tetragonal Zn3Zr2Hf (space group P4/mmm) | HSE | elastic tensor component C33: 149.8 GPa | elastic tensor component C44: 84.61 GPa | Poisson's ratio (Hill): 0.294 | longitudinal wave velocity of the polycrystalline aggregate: 4.692 km/s | polycrystalline transverse sound velocity: 2.533 km/s | θD from the mean sound velocity: 319.3 K
Fr2MnI2Cl4 (space group I4/mmm), +0.5% biaxial strain in the (001) plane | r²SCAN | maximum spin magnetic moment on a single atom: 3.231 μB | strain energy: 0.395 meV atom⁻¹ | direction-averaged in-plane stress σip (positive for tension): 0.179 GPa
tetragonal VTiSi (space group P4/nmm) | HSE | near-Fermi-level density of states (DOS, window half-width ≈ 0.2 eV): 0.427 states/eV per atom
Al8NP7 (space group P-4m2) | PET-OMat-S (machine-learned potential) | bulk modulus K: 88 GPa
antifluorite Mg2C | vdW-DF-cx | volume: 13.8 Å3/atom
rhombohedral SnGe2C (space group R3m), P = 6 GPa | vdW-DF-cx | near-Fermi-level density of states (DOS, window half-width ≈ 0.2 eV): 0.092 states/eV per atom
ferroelectric TaLiO3 (space group R3c) | B3LYP | calculated energy gap: 5.51 eV; vs experimental value: band gap = 4.6 eV
V3Mn2Fe (space group P4/mmm) | GGA-PBEsol | elastic tensor component C13: 159.6 GPa | elastic tensor component C33: 462.5 GPa | elastic tensor component C44: 91.73 GPa | maximum spin magnetic moment on a single atom: 0.537 μB | Poisson's ratio (Hill): 0.313 | longitudinal wave velocity of the polycrystalline aggregate: 7.240 km/s
chalcopyrite ZnSnP2 (space group I-42d), at 1 GPa | PBEsol on HSE06 bands + spin-orbit coupling | electron mobility averaged over all directions at 300 K: 3719 cm²/Vs | basal-plane electron mobility at 300 K: 3850 cm²/Vs | electron mobility along the c axis at 300 K: 3458 cm²/Vs | isotropically averaged hole mobility (T = 300 K): 263.6 cm²/Vs | in-plane (ab) hole mobility at 300 K: 269.2 cm²/Vs | c-axis μp at 300 K: 252.5 cm²/Vs; vs experimental value: ZnSnP2 (I-42d) at ambient pressure: hole mobility = 55 cm²/(V s) (295 K); ZnSnP2 (chalcopyrite, I-42d) at ambient pressure: hole mobility = 55 cm²/(V s)
tetragonal Zn4S2SeTe (space group I-42m) | HSE | calculated lowest direct band-gap energy E_dir: 2.357 eV
hexagonal ZnHf4C2S (space group P-6m2), lattice fixed to that of Hf4ZnN2S | LDA | near-Fermi-level density of states (DOS, window half-width ≈ 0.2 eV): 0.523 states/eV per atom
CH2N4 (space group P1), at 4 GPa | HSE06+D3(BJ) | calculated lowest direct band-gap energy E_dir: 6.898 eV
orthorhombic Mn2Fr2BrCl5 (space group Amm2), +2.4% [100] uniaxial strain, lateral dimensions fixed | GGA-PBEsol (remark: not the ground state) | lowest zone-center optical phonon frequency (negative if imaginary): 18.10 cm^-1
tetragonal AlZn2LiO4 (space group I-42m) | AM05 | effective mass of electrons: 0.33 m_0
Ba3HfZrTiO9 (space group P3m1), -1% biaxial strain in the (0001) plane | PET-OMat-S+D3(BJ) (machine-learned potential) | volume: 13.9 Å3/atom
ZrSn2S5Se (space group P3m1), +1.6% biaxial strain in the (0001) plane, other dimensions held | r2SCAN+D3(BJ) (remark: without LO-TO splitting) | maximum zone-center phonon frequency (no LO-TO splitting): 342 cm^-1
Cu3N (space group Pm-3m) | HSE | lowest zone-center optical phonon frequency (negative if imaginary): 106.1 cm^-1
monoclinic SnPbSr2O6 (space group P21/c), P = 4 GPa | HSE | length of lattice vector a: 5.730 Å | lattice constant b: 5.800 Å | lattice parameter c: 9.940 Å | density ρ: 7.340 g/cc | mean nearest-neighbor separation: 2.143 Å | shortest bond length from Sn to its first coordination sphere: 2.048 Å
monoclinic Na2N2C2SO (space group Pm) | r2SCAN+D3(BJ) (remark: doubtful) | effective mass of electrons: 0.91 m_0
2H-GaP, -1.5% (11-20) biaxial strain | MS2 | calculated energy gap: 1.51 eV; vs experimental value: GaP (P63mc): band gap = 2.19 eV (nanostructure, film, 10 K, photoluminescence excitation)
rhombohedral AlAg2Sr (space group R3m) | r²SCAN | enthalpy of formation: -0.19 eV/atom
cubic Mg6NPSb2 (space group Fm-3m) | r2SCAN+rVV10 | volume: 19.2 Å3/atom
tetragonal Mo3NbTa2 (space group P4/mmm) | LAK | volume: 17.5 Å3/atom
AgAlCl4 (space group I-4) | MS2 (remark: doubtful: it includes the strain energy of another functional's geometry) | enthalpy of formation: -1.26 eV/atom
tetragonal RbMg4P2Bi (space group P4/mmm) | WC | calculated lowest direct band-gap energy E_dir: 0.723 eV
tetragonal Al4ZnAu (space group I41/amd) | SevenNet-0 (machine-learned potential) (remark: without LO-TO splitting) | maximum zone-center phonon frequency (no LO-TO splitting): 283 cm^-1
GeSi7 (space group P3m1), -1% biaxial strain in the (10-10) plane | r²SCAN | calculated lowest direct band-gap energy E_dir: 1.079 eV
trigonal ordered Sn0.25Ge0.75Se (space group P3m1) | r2SCAN+rVV10 (remark: doubtful: it relaxed to a cell whose proportions differ from the given one's by over 8%; without LO-TO splitting) | maximum zone-center phonon frequency (no LO-TO splitting): 255 cm^-1
monoclinic Al4Sc3YSi4 (space group Cm) | HSE | volume: 17.8 Å3/atom
orthorhombic Y3CdN (space group Pmmm) | HSE12s (remark: without LO-TO splitting) | maximum zone-center phonon frequency (no LO-TO splitting): 391 cm^-1
tetragonal AlZrSc (space group I4mm) | r²SCAN | lowest zone-center optical phonon frequency (negative if imaginary): 177.7 cm^-1
tetragonal WNbVC3 (space group I4mm), ε_[100] = +1%, uniaxial | PET-MAD-S 1.6 (machine-learned potential) | lowest zone-center optical phonon frequency (negative if imaginary): 58.05 cm^-1